{"compound": "Hf2Zr2CN2", "space_group": "R3m", "system": "ε_biax = +1.5% in the (0001) plane", "method": "DFT-PBEsol", "lattice parameter a [Å]": 3.263, "lattice parameter c [Å]": 31.45, "calculated density [g/cm^3]": 9.952, "mean distance to the closest neighbouring atom [Å]": 2.264, "d_min(N–first shell) [Å]": 2.239, "longest center-to-vertex distance in the N coordination polyhedron [Å]": 2.326}
{"compound": "BiGaTe3", "system": "isolated sheet", "method": "HSE03", "remark": "doubtful", "ionization potential (IP) [eV]": 5.3}
{"compound": "TiCrAlC", "space_group": "P-3m1", "system": "ε_biax = -2% in the (0001) plane", "method": "PET-MAD-S 1.6 (machine-learned potential)", "volume per atom [Å³ per atom]": 12}
{"compound": "LiMgSn", "space_group": "P63/mmc", "method": "DFT-PBEsol", "formation energy [eV/atom]": -0.3}
{"compound": "MnFe2Pd4Ni5", "space_group": "Pmm2", "method": "DFT-r2SCAN", "remark": "doubtful: it includes the strain energy of another functional's geometry", "formation energy [eV/atom]": -0.1}
{"compound": "CoAuSi2", "space_group": "Pmn21", "system": "-2.4% uniaxial strain parallel to [100]", "method": "DFT-PBE", "volume per atom [Å³ per atom]": 14}
{"compound": "hexagonal Ni2In", "space_group": "P63/mmc", "method": "DFT (LDA)", "remark": "doubtful: the average over energy may be far from the value at the Fermi level itself, and can even change the other way", "D(E) averaged from about 0.2 eV below to about 0.2 eV above EF [states/eV per atom]": 0.608}
{"compound": "YCr4B4", "space_group": "Ccce", "method": "DFT-PBE", "highest spin moment of any atom [Bohr magnetons]": 1.090}
{"compound": "Al2NP", "space_group": "P3m1", "method": "DFT-PBEsol", "lattice parameter a [Å]": 3.457, "lattice parameter c [Å]": 5.773, "calculated density [g/cm^3]": 2.749, "mean distance to the closest neighbouring atom [Å]": 2.025}
{"compound": "Ag9InBi2", "space_group": "P-6m2", "method": "optB88-vdW", "volume per atom [Å³ per atom]": 21}
{"compound": "InBNAs", "space_group": "P3m1", "method": "rev-vdW-DF2", "remark": "doubtful: the cell's symmetry or starting geometry may have kept it from a lower structure", "formation energy [eV/atom]": 0.5}
{"compound": "SiGe", "space_group": "Pnma", "system": "+2% uniaxial strain parallel to [010]", "method": "PBE0", "calculated minimum direct band gap [eV]": 1.317}
{"compound": "akimotoite (magnesium metasilicate)", "system": "ε_biax = -3% in the (0001) plane", "method": "DFT-PBE", "elastic strain energy [meV per atom]": 28.37, "⟨σ∥⟩ (tension positive) [GPa]": -17.51}
{"compound": "Sn3SiO8", "space_group": "R-3", "system": "+1% uniaxial strain parallel to [11-20]", "method": "DFT-PBE", "calculated minimum direct band gap [eV]": 0.994}
{"compound": "AgTe", "space_group": "P63/mmc", "method": "PET-OMat-S (machine-learned potential)", "energy relative to the Pnma phase [meV per atom]": 45.23}
{"compound": "W2Se3S", "system": "isolated sheet, uniaxially strained by +2% along a shortest lattice vector", "method": "DFT-PBE", "effective mass of electrons [m₀]": 0.32}
{"compound": "InGa2Sb3", "space_group": "P3m1", "method": "DFT (LDA)", "lowest ω_opt(Γ) (< 0 if imaginary) [cm-1]": 33.33}
{"compound": "Li2CuBi", "space_group": "Fm-3m", "method": "DFT-PBEsol", "lowest ω_opt(Γ) (< 0 if imaginary) [cm-1]": 51.34}
{"compound": "SiGeO4", "space_group": "Cmmm", "method": "DFT-PBEsol", "lowest ω_opt(Γ) (< 0 if imaginary) [cm-1]": 140.1}
{"compound": "InAl2N3", "space_group": "P3m1", "system": "-2% uniaxial strain parallel to [1-100]", "method": "PET-MAD-S 1.6+D3(BJ) (machine-learned potential)", "elastic strain energy [meV per atom]": 3.814, "uniaxial stress (tension positive) [GPa]": -5.019}
{"compound": "Li2Ca4HgCd", "space_group": "R-3m", "method": "DFT-PBE", "formation energy [eV/atom]": -0.3}
{"compound": "InGa3As3Sb", "space_group": "Cm", "system": "+3% uniaxial strain parallel to [001]", "method": "DFT-r2SCAN", "volume per atom [Å³ per atom]": 26}
{"compound": "Sc3GaN4", "space_group": "P4/mmm", "method": "DFT-PBEsol", "formation energy [eV/atom]": -1.6}
{"compound": "SnSi3", "space_group": "P-4m2", "system": "[100], [001] shear strain component = +5.4%", "method": "optB88-vdW", "calculated bandgap energy [eV]": 0.3}
{"compound": "Sn2CdZnO4", "space_group": "Pm", "method": "DFT-PBE", "formation energy [eV/atom]": -1.2}
{"compound": "Cu2NiSn", "space_group": "F-43m", "system": "under 15 GPa pressure", "method": "DFT-PBEsol", "D(E) averaged from about 0.2 eV below to about 0.2 eV above EF [states/eV per atom]": 0.354, "average electron speed at the Fermi level [10⁵ m/s]": 8.957}
{"compound": "SnGe2SiO8", "space_group": "Cmm2", "method": "MACE-MPA-0 (machine-learned potential)", "total-energy difference E − E(ordered Cmmm) [meV per atom]": 9.035}
{"compound": "TiMo2N3", "space_group": "P63/mmc", "method": "DFT-PBE", "calculated bandgap energy [eV]": 0.0}
{"compound": "cubic columbium carbide", "method": "DFT-PBEsol", "volume per atom [Å³ per atom]": 11, "experiment": "volume = 11.16 Å³/atom (diffraction)"}
{"compound": "RhAl2Ni", "space_group": "P3m1", "method": "LDA (VWN)", "D(E) averaged from about 0.2 eV below to about 0.2 eV above EF [states/eV per atom]": 0.641, "average electron speed at the Fermi level [10⁵ m/s]": 3.798}
{"compound": "titanium(III) nitride (TiN)", "system": "keeping the ScN lattice", "method": "DFT (LDA)", "remark": "without LO-TO splitting", "maximum zone-center phonon frequency (no LO-TO splitting) [cm-1]": 346}
{"compound": "MgAl4GeN6", "space_group": "Cm", "method": "PET-OMAD-S (machine-learned potential)", "bulk modulus B0 [GPa]": 178}